First-principles data

1. In5GaAs6 [Cm]: DFT (PBE) (remark: without LO-TO splitting) highest zone-center phonon 223 cm⁻¹
2. InGaAl2N4 [I-4, tetragonal], (100) surface plane, 11.4 Å thick: DFT (PBEsol) ionization energy 4.78 eV
3. η-AuSn4 [Ccce, orthorhombic], (001) surface plane, 10.0 Å thick: DFT-LDA work function 4.54 eV
4. RbF (rubidium fluoride) [Fm-3m, cubic], (001) surface plane, 10.9 Å thick: HSE06@PBE calculated band gap 6.80 eV; vs expt.: bulk RbF (Fm-3m): band gap 10.3 eV
5. BaMnAu2 [P4/mmm, tetragonal]: MACE-MPA-0 (machine-learned potential) formation energy -0.23 eV per atom
6. Zn4SeTe3 [Amm2, orthorhombic], point defect v_Te^× (site 2 of 2), 32-atom supercell, referenced to the pure elements: r2SCAN meta-GGA formation energy 3.32 eV
7. PdNiGeSi [Pmc21, orthorhombic], (010) surface plane, 11.9 Å thick: DFT (PBE) surface energy 1.52 J/m²
8. BiSbSTe2 [R3m, rhombohedral], freestanding sheet, 1 ML: DFT-LDA (remark: doubtful) electron affinity 4.34 eV
9. Cu2HgBr4 [I-42m, tetragonal]: r2SCAN meta-GGA calculated widest gap near the Fermi level 0.324 eV, calculated gap between filled and empty levels 0.324 eV
10. Cu2In2S3Se [C2], neutral Se-on-S antisite (site 1 of 2), 32-atom cell, from the pure elements: PET-OMat-S (machine-learned potential) formation energy 0.16 eV
11. Zr3SnSi4S2O14 [Pm, monoclinic]: MACE-MPA-0 (machine-learned potential) formation energy -2.64 eV per atom
12. HfTi5N6 [C2/m, monoclinic], (100) surface plane, 12.9 Å thick: r2SCAN meta-GGA work function 2.73 eV
13. HfZr3N4 [P-6m2], (11-20) surface, 4.7 Å film: vdW-DF work function 3.09 eV
14. D022 vanadium trialuminide: PET-OMat-S (machine-learned potential) volume 14.7 Å³ per atom
15. HfTiC2 [P4/mmm], (110) surface, 8.9 Å film: DFT (PBEsol) density of states within about 0.2 eV of the Fermi level 0.176 states/eV per atom
16. Ta2O5 (ditantalum pentoxide) [Pmmn, orthorhombic], (010) surface plane, 19.5 Å thick: DFT (PBE) ionization energy 5.32 eV